Calculated properties

CsKH2I4 (#97), at 2 GPa
functional: hybrid DFT (HSE06)
remark: without LO-TO splitting
top zone-centre optical mode: 759 cm⁻¹

AgCdAlTe3 (#8)
functional: hybrid DFT (HSE06)
remark: without LO-TO splitting
top zone-centre optical mode: 332 cm⁻¹

Tl2PdHgCl6 (#12), +4.5% shear strain between [001] and [010]
functional: DFT (PBEsol)
remark: without LO-TO splitting
top zone-centre optical mode: 352 cm⁻¹

Ge3N4 (P31c), +2.4% biaxial strain in the (11-20) plane
functional: DFT (PBEsol)
remark: without LO-TO splitting
top zone-centre optical mode: 845 cm⁻¹
experimental value: unstrained Ge3N4 (Fd-3m): highest zone-centre phonon = 854 cm⁻¹ (polycrystal, Raman)